## Sc5InN6 (No. 10), Vac_Sc^{×} center (site 2 of 3), 24-site supercell, all Δμ = 0 relative to the elemental phases
DFT (PBE) results
remark: doubtful
formation energy: 9.25 eV

## rhombohedral KNbO3 (R3m), Na substituting for K, 1 in 7
DFT (PBEsol) results
substitution energy: 0.29 eV

## Ca2AgSi (No. 38)
DFT-LDA results
remark: doubtful: it includes the strain energy of another functional's geometry
formation energy: -0.35 eV/atom

## SnSi2Ge3 (010) surface (No. 44), H-capped slab of thickness 18.2 Å
r2SCAN meta-GGA results
surface energy relative to the bulk and H2 molecules: 0.242 J/m²

## CaSn3Te4 (No. 221)
DFT-LDA results
volume: 30.9 Å³/atom

## chalcopyrite copper indium sulfide (110) surface (No. 122), 3.9 Å thick film
PET-OMat-S+D3(BJ) (machine-learned potential) results
surface energy: 0.59 J/m2

## InBiPCl (R3m), sheet, 2 layers
PBE+D3(BJ) results
theoretical band gap: 0.00 eV

## rock-salt zirconium nitride, H_i^{×} center, 32-atom simulation cell
DFT (PBEsol) results
density of states within about 0.4 eV of the Fermi level: 0.301 states/eV per atom

## KFe2As2 (101) surface (No. 139), 7.1 Å thick film
SevenNet-l3i5 (machine-learned potential) results
surface energy: 0.79 J/m2

## TiNbCN (11-20) surface (No. 160), 9.3 Å thick film
MACE-MPA-0 (machine-learned potential) results
surface energy: 2.47 J/m2

## Sc2GaN3 (010) surface (No. 71), 4.5 Å thick film
WC results
remark: doubtful: it includes the strain energy of another functional's geometry
surface energy: 0.99 J/m2

## ordered In0.8Ga0.2Bi (100) surface (No. 119), 9.6 Å thick film
DFT (PBE) results
electron affinity: 4.04 eV

## YAlO3 (R-3c), (11-20) surface, 10.6 Å film
HSE06@PBE results
electron affinity: 2.10 eV

## Al3Ga3As4Sb2 (No. 8)
SCAN results
hole mass (harmonic mean over directions): 0.128 m_e

## gallium (010) surface (No. 64), 19.1 Å thick film
MACE-MPA-0 (machine-learned potential) results
surface energy: 0.60 J/m2
experiment: Ga (Cmce): mean surface energy 0.77 J/m² (293 K)

## Mn3Sn (No. 194)
DFT (PBE) results
remark: doubtful: it includes the strain energy of another functional's geometry
formation energy: 0.26 eV/atom

## half-Heusler YNiSb, Ne_i^{×} center, 24-site supercell, all Δμ = 0 relative to the elemental phases
LAK results
remark: doubtful: it includes the strain energy of another functional's geometry
formation energy: 2.04 eV

## chromium (111) surface (No. 229), 8.9 Å thick film
DFT (PBEsol) results
theoretical band gap: 0.00 eV
experiment: bulk Cr (Im-3m): band gap 0 eV (a metal, no gap)

## β-gallium nitride (110) surface, 20.7 Å thick film
HSE06@PBE results
theoretical smallest direct gap: 2.817 eV
experiment: bulk GaN (zincblende, F-43m): band gap 3.3 eV (0 K, direct)

## Si4C3Ge (No. 38), C_i^{×} center, 48-atom simulation cell
DFT-LDA results
density of states within about 0.4 eV of the Fermi level: 0.049 states/eV per atom

## hafnium silicate (110) surface (No. 141), 9.3 Å thick film
DFT (PBEsol) results
ionization potential: 7.91 eV

## NiCu2 (Fm-3m)
DFT (PBEsol) results
lattice constant a: 5.404 Å
density: 7.821 g/cm³
mean distance to the nearest neighbour: 2.340 Å
shortest distance between two atoms: 2.340 Å

## Ta3Co2WMo3 (No. 146)
DFT (PBE) results
density: 13.34 g/cm³
mean distance to the nearest neighbour: 2.680 Å
lattice constant a: 7.721 Å
lattice constant c: 8.194 Å
mean distance from W to its 8 nearest neighbours: 2.719 Å
mean distance from Co to its 8 nearest neighbours: 2.731 Å

## ZrSnSe4 (No. 10)
PBE+D3(BJ) results
formation energy: -0.80 eV/atom

## germania (001) surface (No. 141), 6.8 Å thick film
rigid-ion Morse (force field) results
surface energy: 1.63 J/m2

## ZrNbCN (No. 160), Zr_Nb^{×} center, 28-site supercell, all Δμ = 0 relative to the elemental phases
DFT-LDA results
formation energy: -0.95 eV

## In2SeS, neutral In vacancy (next to 1 In and 3 S) in a sheet, 36-atom cell, from the pure elements
DFT (PBE) results
formation energy: 3.24 eV

## CeCo2Si2 (No. 139), Vac_Si^{×} center, 25-atom simulation cell
r2SCAN meta-GGA results
remark: doubtful: the average over energy may be far from the value at the Fermi level itself, and can even change the other way
density of states within about 0.4 eV of the Fermi level: 1.139 states/eV per atom

## MoCrSi4 (No. 12)
r2SCAN+rVV10 results
volume: 12.5 Å³/atom

## In3P2As (Imm2), (100) surface, 8.3 Å film
revPBE results
remark: doubtful: it includes the strain energy of another functional's geometry
surface energy: 0.44 J/m2

## Na6ZnSn2 (010) surface (No. 12), 5.4 Å thick film
DFT (PBE) results
remark: doubtful: it includes the strain energy of another functional's geometry
surface energy: 0.34 J/m2

## MnCoPd3Pt3 (No. 115)
DFT (PBE) results
density of states within about 0.4 eV of the Fermi level: 1.119 states/eV per atom
spin polarisation near the Fermi level: -26.42 %
largest spin moment on one atom: 3.635 μB